r²SCAN+U gives Na2FeAuF6 (No. 139) a net magnetization of 0.00 μB/atom. r²SCAN+U+rVV10 gives CoVO4 (C2/m) a net magnetization of 0.00 μB/atom. r²SCAN gives BaSrWO5 (P21/m) a net magnetization of 0.00 μB/atom. r²SCAN gives La2Ni6Zn11 (No. 166) a net magnetization of 0.05 μB/atom. r²SCAN gives Ba3Sn2O7 (No. 139) a net magnetization of 0.00 μB/atom. r²SCAN predicts that Sc5Sn3 (No. 193) has a net magnetization of 0.00 μB/atom. r²SCAN+rVV10 gives CsAgSi2Te4 (No. 10) a net magnetization of 0.00 μB/atom. r²SCAN predicts that HfTaN3 (No. 161) has a net magnetization of 0.00 μB/atom. r²SCAN+D4 gives GeSiH6Br2 (No. 8) a net magnetization of 0.00 μB/atom. r²SCAN predicts that Ca3ZnN4 (No. 129) has a net magnetization of 0.00 μB/atom. HSEsol gives LuCuS2 (No. 156) a net magnetization of 0.00 μB/atom. r²SCAN gives Li5Nd4LuSe2S8 (No. 166) (remark: 4f moments left out) a net magnetization of 0.00 μB/atom. r²SCAN+rVV10 predicts that CoCrMoO6 (No. 102) has a net magnetization of 0.00 μB/atom. r²SCAN gives CsBa3GeCl3 (No. 221) a net magnetization of 0.00 μB/atom. PBE gives V5Pd (No. 182) a net magnetization of 0.00 μB/atom. HSE06+D3 gives GaOCl (Pca21) a net magnetization of 0.00 μB/atom. PBE gives CaSi(BO3)2 (No. 72) a net magnetization of 0.00 μB/atom. r²SCAN predicts that YPtGe (No. 44) has a net magnetization of 0.00 μB/atom. PBE gives Y4Pt3Sb4 (No. 215) a net magnetization of 0.00 μB/atom. r²SCAN+rVV10 gives Rb2PaTaSe6 (No. 194) a net magnetization of 0.00 μB/atom. r²SCAN+rVV10 gives Y4Si2Te9 (C2/m) a net magnetization of 0.00 μB/atom. r²SCAN gives Ce3NiSb6 (No. 12) a net magnetization of 0.07 μB/atom. r²SCAN+rVV10 gives RbZnSb2 (No. 129) a net magnetization of 0.00 μB/atom. r²SCAN gives CoTeSe (No. 10) a net magnetization of 0.33 μB/atom. r²SCAN+rVV10 gives FeCrBr6 (No. 146) a net magnetization of 0.00 μB/atom. HSEsol predicts that KCu2NbS4 (Ama2) has a net magnetization of 0.00 μB/atom. r²SCAN gives Hf2Be4O (No. 187) a net magnetization of 0.00 μB/atom. r²SCAN predicts that EuAlH5 (P21) has a net magnetization of 1.00 μB/atom. r²SCAN+U predicts that brannerite-type UTi2O6 (remark: the magnetic order is undecided) has a net magnetization of 0.22 μB/atom. In the lab, Fe3Se4 (C2/m) shows a saturation moment per atom of 0.09857 μB (experimental value quoted from Adachi 1961). r²SCAN predicts that triiron tetraselenide (Fe3Se4) (No. 25) has a net magnetization of 0.00 μB/atom. r²SCAN+U predicts that LiNiAlO3 (No. 151) has a net magnetization of 0.00 μB/atom. PBE predicts that ordered Cs0.5Rb0.5Au (No. 59) has a net magnetization of 0.00 μB/atom.